With hybrid DFT (HSE06), we obtain for a neutral aluminum vacancy (next to 3 As and 1 P) in Al2PAs in R3m (simulation box of 52 atoms) (remark: doubtful) a total magnetic moment per cell of 3 μ_B.
With DFT (LDA), we obtain for an atomically thin sheet of WSSe in R3m (4L) a cleavage energy E_cl of 0.3 J/m^2.
With WC, we obtain for a (100) thin film of ZnNaSb (~11 Å thick, outermost Na replaced by Li) an ionization potential of 4.1 eV.
With TPSS, we obtain for the (110) surface of rutile TiO2 in P42/mnm (13.1 Å film) an ionization potential of 7.4 eV. When it is measured, the ionisation energy is 8 eV ((110) face).
Calculations on Li3Ag in Fm-3m with DFT (PBE) yield a N(E) within ~0.4 eV of E_F of 0.358 states/eV per atom.
With PET-MAD-S 1.6 (machine-learned potential), we obtain for a neutral arsenic vacancy (site 6 of 6) in AlIn7As6Sb2 in Pm (32-atom supercell, elemental reference states) a formation energy of 2.6 eV.
Calculations on the (001) surface plane of TiZrO4 in P2/c (slab thickness = 7.7 Å) with DFT (PBE) yield a surface formation energy of 0.9 J/m^2.
With HSE06@PBE, we obtain for a sheet of 2H-WS2 in P63/mmc (5 layers) a calculated bandgap energy of 1.6 eV. In the lab, WS2 (monolayer, P63/mmc) shows an optical gap of 1.97 eV (monolayer, photoluminescence).
Calculations on HfSi2N4 in Pm with DFT (PBEsol) yield a calculated bandgap energy of 2.4 eV.
With DFT (PBE), we obtain for GaInO3 in R3c a crystal density of 6.705 g cm⁻³, an average nearest-neighbor distance of 2.001 angstrom, a lattice constant a of 5.330 angstrom, a lattice parameter c of 14.04 angstrom and an average distance from Ga to its 6 nearest neighbors of 2.057 angstrom.
Calculations on sodium at the calcium position in CaGe2 in P-3m1 (sublattice concentration 1/9) with MACE-MPA-0 (machine-learned potential) yield a substitution energy of 1.1 eV.
Calculations on Ni2P2S3Te3 in Cm with DFT (LDA) yield an average volume per atom of 21 Å³ per atom.
With DFT (PBEsol), we obtain for a neutral gallium vacancy in AlGaMo6 in Pm-3 (32-atom supercell, elemental reference states) a formation energy of 3.7 eV.
With RPBE+D3, we obtain for the (0001) surface plane of SnO2 in P3221 (slab thickness = 14.6 Å) an EA of 5.4 eV. In the lab, SnO2 (P42/mnm) shows an electron affinity of 4.45 eV.
Calculations on an atomically thin sheet of Ge2P2Te in P-3m1 (1-layer) with DFT (LDA) (remark: doubtful: it includes the strain energy of another functional's geometry) yield a formation energy of 0.2 eV atom⁻¹.
With DFT (PBEsol), we obtain for sulfur at the phosphorus position in NbP in Fdd2 (+0.75% equibiaxial strain parallel to (110), S doping level 10%) a lattice constant a of 4.669 angstrom, a lattice constant b of 4.726 angstrom, a lattice parameter c of 11.39 angstrom, a mean dopant-site bond length (CN = 6) of 2.526 angstrom and a relative variation of the volume per atom of -0.146 %.